DFT results

At the DFT (PBEsol) level, orthorhombic ordered InSbP$_{0.5}$As$_{1.5}$ in Pmm2, orthorhombic shows a V/N of 23.0 A^3/atom.
According to MACE-MPA-0 (machine-learned potential), orthorhombic MnCrAs$_{2}$ in Pmc2$_{1}$, orthorhombic has a V/N of 15.0 A^3/atom.
At the MACE-MPA-0+D3(BJ) (machine-learned potential) level, orthorhombic SbTaO$_{4}$ in Cmmm, orthorhombic shows a V/N of 13.8 A^3/atom. As measured, SbTaO4 (Pnna) has a volume of 13.37 Å³/atom (diffraction).
According to DFT (PBE), orthorhombic ordered Sn$_{0.5}$Ge$_{0.25}$Si$_{0.25}$O$_{2}$ in Pmmm, orthorhombic (-1.6% axial strain in the [100] direction) has a V/N of 10.8 A^3/atom.
According to PET-MAD-S 1.6 (machine-learned potential), Na2LiScF6 in Fm-3m has a V/N of 12.3 A^3/atom.
According to PBE+D3(BJ), Hf1 Sn1 Te6 Zr1 in P3m1 has a V/N of 29.6 A^3/atom.
According to DFT-LDA, hexagonal HfN in P6$_{3}$/mmc, hexagonal has a V/N of 11.1 A^3/atom. Measurements on HfN (Fm-3m) find a volume of 11.53 Å³/atom (diffraction).
At the PET-OMAD-S+D3(BJ) (machine-learned potential) level, gamma-TaNO (+1.5% axial strain in the [010] direction) shows a V/N of 13.3 A^3/atom. When unstrained TaNO (C2/m) is measured, the volume is 13.51 Å³/atom (diffraction).
According to EAM (force field), trigonal ordered W$_{0.5}$Mo$_{0.5}$Al$_{5}$ in P312, trigonal has a V/N of 17.0 A^3/atom.
According to DFT-LDA, tetragonal ordered Sc$_{0.5}$In$_{0.5}$N in P4/mmm, tetragonal has a V/N of 11.5 A^3/atom.
According to r2SCAN meta-GGA, tetragonal Ga$_{2}$CuLiSe$_{4}$ in I$\bar{4}$, tetragonal has a V/N of 22.4 A^3/atom.
According to PET-OMat-S (machine-learned potential), Cd4HgSe5 in Imm2 has a V/N of 30.1 A^3/atom.
At the rigid-ion Morse (force field) level, wurtzite ZnO in P6$_{3}$mc, hexagonal (+1.5% axial strain in the [0001] direction) shows a V/N of 11.7 A^3/atom. As measured, unstrained ZnO (P63mc) has a volume of 11.90 Å³/atom (298 K, diffraction).
According to GFN1-xTB (tight binding), SnGe in F-43m (-1.5% biaxial strain in the (110) plane) has a V/N of 27.9 A^3/atom.
According to DFT (PBE), B2 NiAl in Pm-3m (at 8 GPa) has a V/N of 11.6 A^3/atom. In the lab, NiAl (Pm-3m) at ambient pressure shows a volume of 11.96 Å³/atom (diffraction).
According to WC, orthorhombic GeZnO$_{2}$ in Pmc2$_{1}$, orthorhombic has a V/N of 14.7 A^3/atom.